{"formula": "cubic perovskite TiEuO3", "xc": "r2SCAN meta-GGA", "remark": "the magnetic order is undecided", "largest atomic moment [μB]": 6.68, "magnetisation [T]": 0.00, "lead of parallel spins over the best other order [meV per magnetic atom]": -4, "measured": "TiEuO3 (perovskite, slightly tetragonal at low temperature, I4/mcm): saturation moment per atom = 1.346 μB (powder, SQUID magnetometry)"}
{"formula": "Co5O10H4", "sg": "Pnma", "xc": "r2SCAN+U", "largest atomic moment [μB]": 0.43, "magnetisation [T]": 0.00, "lead of parallel spins over the best other order [meV per magnetic atom]": -4}
{"formula": "MnCuPO4", "sg": "Cmcm", "xc": "r2SCAN+U", "largest atomic moment [μB]": 4.29, "magnetisation [T]": 0.00, "lead of parallel spins over the best other order [meV per magnetic atom]": -13}
{"formula": "Mo4TaSc3O20", "sg": "P-1", "xc": "r2SCAN+U", "remark": "the magnetic order is undecided", "largest atomic moment [μB]": 0.82, "magnetisation [T]": 0.05, "lead of parallel spins over the best other order [meV per magnetic atom]": 0.0}
{"formula": "NiCo3Y2Ge4", "sg": "P-4m2", "xc": "r2SCAN meta-GGA", "largest atomic moment [μB]": 1.39, "magnetisation [T]": 0.00, "size of the spin polarisation at Fermi level [%]": 0.00}
{"formula": "Zn14BeMnGe16As24P8", "sg": "P1", "xc": "r2SCAN meta-GGA", "largest atomic moment [μB]": 4.03, "magnetisation [T]": 0.00, "lead of parallel spins over the best other order [meV per magnetic atom]": -3}
{"formula": "RbK6Mo3O13", "sg": "P-1", "xc": "r2SCAN+U", "remark": "the magnetic order is undecided", "largest atomic moment [μB]": 0.92, "magnetisation [T]": 0.03, "lead of parallel spins over the best other order [meV per magnetic atom]": 0.0}
{"formula": "ScNi3", "sg": "R-3m", "xc": "r2SCAN meta-GGA", "largest atomic moment [μB]": 0.34, "magnetisation [T]": 0.15, "size of the spin polarisation at Fermi level [%]": 45, "lead of parallel spins over the best other order [meV per magnetic atom]": 8}
{"formula": "Al2Ni5Co", "sg": "I4/mmm", "xc": "r2SCAN meta-GGA", "largest atomic moment [μB]": 1.68, "magnetisation [T]": 0.39, "size of the spin polarisation at Fermi level [%]": 69, "lead of parallel spins over the best other order [meV per magnetic atom]": 81}
{"formula": "Be2Co2Zr", "sg": "C2/m", "xc": "r2SCAN meta-GGA", "largest atomic moment [μB]": 1.28, "magnetisation [T]": 0.00, "size of the spin polarisation at Fermi level [%]": 0.00, "lead of parallel spins over the best other order [meV per magnetic atom]": -76}
{"formula": "TlNi2GeO7As", "sg": "P-3", "xc": "r2SCAN+U+rVV10", "largest atomic moment [μB]": 1.72, "magnetisation [T]": 0.00, "lead of parallel spins over the best other order [meV per magnetic atom]": -3}
{"formula": "NiBi2O6", "sg": "P-31m", "xc": "r2SCAN+U", "largest atomic moment [μB]": 1.74, "magnetisation [T]": 0.00, "lead of parallel spins over the best other order [meV per magnetic atom]": -7}
{"formula": "RhTi3V4S14", "sg": "P3", "xc": "r2SCAN meta-GGA", "largest atomic moment [μB]": 1.69, "magnetisation [T]": 0.20, "lead of parallel spins over the best other order [meV per magnetic atom]": 12}
{"formula": "Ti8O15", "sg": "P-1", "xc": "r2SCAN meta-GGA", "remark": "the magnetic order is undecided", "largest atomic moment [μB]": 0.31, "magnetisation [T]": 0.05, "size of the spin polarisation at Fermi level [%]": 89, "lead of parallel spins over the best other order [meV per magnetic atom]": -2}
{"formula": "W10Ba13O39", "sg": "R-3m", "xc": "r2SCAN meta-GGA", "remark": "the magnetic order is undecided", "largest atomic moment [μB]": 0.41, "magnetisation [T]": 0.01, "size of the spin polarisation at Fermi level [%]": 2, "lead of parallel spins over the best other order [meV per magnetic atom]": -3}
{"formula": "Cd31RhTe24Se8", "sg": "Cmm2", "xc": "r2SCAN+rVV10", "largest atomic moment [μB]": 1.58, "magnetisation [T]": 0.00, "lead of parallel spins over the best other order [meV per magnetic atom]": -8}